SbB2P3 in P3m1, trigonal, using the GaB2P3 cell parameters by GGA-PBEsol => density of states within about 0.2 eV of the Fermi energy 0.340 states/eV per atom
MnCo3 in P4/mmm, +2% biaxial strain in the (001) plane, other dimensions held by revPBE => density of states within about 0.2 eV of the Fermi energy 0.924 states/eV per atom, average band velocity magnitude at EF 2.303 10⁵ m/s, spin polarization P close to the Fermi level -65.75 %, largest local magnetic moment (spin contribution) 3.369 Bohr magnetons, E_strained − E_unstrained 9.849 meV atom⁻¹, mean biaxial stress (tension positive) 6.491 GPa [expt.: unstrained Co0.75Mn0.25 (alloy, Fm-3m): ordered moment = 0.6 μB (for Co, average moment)]
Sn2Cd2Se3Te in P4/mmm, tetragonal, using the Sn2Ge2Se3Te cell parameters by DFT-LDA => density of states within about 0.2 eV of the Fermi energy 0.184 states/eV per atom
Pt5PdGe2Si in Amm2, at 3 GPa by DFT-LDA => density of states within about 0.2 eV of the Fermi energy 0.218 states/eV per atom
Zr6CN3 in R3, +1.5% uniaxial strain along [0001] by GGA-PBE => density of states within about 0.2 eV of the Fermi energy 0.629 states/eV per atom, E_strained − E_unstrained 2.883 meV atom⁻¹, applied uniaxial stress (σ > 0 for tension) 4.304 GPa
MgSn3 in P63/mmc, hexagonal, using the ZnSn3 cell parameters by PBE+D3 (remark: doubtful: the k-mesh, or the interpolation on it, may be too coarse) => density of states within about 0.2 eV of the Fermi energy 0.537 states/eV per atom
PdNiSi in P3m1, trigonal, uniaxial [1-100] strain of +1.5% by GGA-PBEsol => density of states within about 0.2 eV of the Fermi energy 0.507 states/eV per atom, E_strained − E_unstrained 0.830 meV atom⁻¹, applied uniaxial stress (σ > 0 for tension) 1.070 GPa
Ru2CuAl in Pmn21, orthorhombic, (001) biaxial strain, ε = +1.5% by GGA-PBEsol => density of states within about 0.2 eV of the Fermi energy 0.934 states/eV per atom, E_strained − E_unstrained 5.958 meV atom⁻¹, mean biaxial stress (tension positive) 5.011 GPa
TiAl3-type VPd3 by GGA-PBEsol => density of states within about 0.2 eV of the Fermi energy 0.836 states/eV per atom, average band velocity magnitude at EF 2.902 10⁵ m/s, spin polarization P close to the Fermi level 20.81 %, largest local magnetic moment (spin contribution) 0.343 Bohr magnetons
WMoN in Imma, orthorhombic, [100]–[001] shear strain: +3% by WC => density of states within about 0.2 eV of the Fermi energy 0.502 states/eV per atom
BaAg2Ga in R-3m, rhombohedral, (0001) biaxial strain, ε = +1% by DFT-LDA => density of states within about 0.2 eV of the Fermi energy 0.556 states/eV per atom
zinc-blende GaBi in F-43m, cubic, using the GaSb cell parameters by vdW-DF-C09 => density of states within about 0.2 eV of the Fermi energy 0.062 states/eV per atom